[HISS] Co2Ru3W (P-6m2, hexagonal): net spin moment = 1.15 Bohr magnetons per atom
[GGA-PBEsol] CsC4N3 (P-1): formation enthalpy = 0.12 eV/atom
[GGA-PBEsol] AuPdSn (P4/nmm), on the lattice of AuInSn (remark: doubtful: a control may not isolate what it is meant to, or may not be quite as described): DOS within ~0.2 eV of EF = 0.618 states/eV per atom, ħω_p (directional average) = 5.282 eV, free-carrier plasma energy in the ab plane = 5.188 eV, c-axis Drude plasma frequency = 5.466 eV, mean ρ0 × λ over crystal directions = 11.68 10⁻¹⁶ Ω m², ρλ figure of merit for basal-plane transport = 11.29 10⁻¹⁶ Ω m²
[HSEsol] Au6Hg2Pt3Zn (Cmm2, orthorhombic), (100) in-plane biaxial strain of -1%: calculated energy band gap = 0.00 eV
[MACE-MPA-0 (machine-learned potential)] C3NNb4 (Fmm2, orthorhombic): mean atomic volume = 11.6 A^3/atom
[PET-MAD-S 1.6 (machine-learned potential)] Ca4RuIrRh2N4 (Fmmm): mean atomic volume = 15.8 A^3/atom
[DFT-LDA] Ni3SiZn2 (R-3m, rhombohedral): DOS within ~0.2 eV of EF = 0.340 states/eV per atom
[BLYP] AgCu (I41/amd): DOS within ~0.2 eV of EF = 0.286 states/eV per atom, mean Fermi speed = 12.39 10⁵ m/s
[PET-MAD-S 1.6 (machine-learned potential)] ZrAuCu2 (Pmm2) (remark: doubtful: it relaxed to a cell whose proportions differ from the given one's by over 8%): mean atomic volume = 15.8 A^3/atom
[PET-MAD-S 1.6 (machine-learned potential)] MgRu2V (Fm-3m, cubic), at 10 GPa (remark: without LO-TO splitting): highest Γ-point phonon frequency = 370 cm⁻¹
[WC] LiNiPbSc (F-43m, cubic): lowest q = 0 optical phonon frequency ν_opt (minus sign if imaginary) = 156.8 cm⁻¹
[PET-OMat-S (machine-learned potential)] N2Na2Si (C2/m, monoclinic): lowest q = 0 optical phonon frequency ν_opt (minus sign if imaginary) = 115.5 cm⁻¹
[GGA-PBEsol] Co3MnNi (Cm, monoclinic) (remark: doubtful): formation enthalpy = 0.04 eV/atom
[r²SCAN] A-type O3Y2, shear strain of +5.4% between the [0001] and [11-20] directions (remark: without LO-TO splitting): highest Γ-point phonon frequency = 518 cm⁻¹ [expt.: unstrained O3Y2 (Ia-3): highest zone-centre phonon 592 cm⁻¹ (powder, Raman)]
[PET-OMat-S (machine-learned potential)] MnPbPd2 (Fm-3m, cubic), (001) in-plane biaxial strain of -1.2%: strain energy = 0.165 meV per atom, half-trace of the in-plane stress tensor (compression negative) = -0.147 GPa
[GGA-PBEsol] β-Ag2Se: bulk modulus K = 73 GPa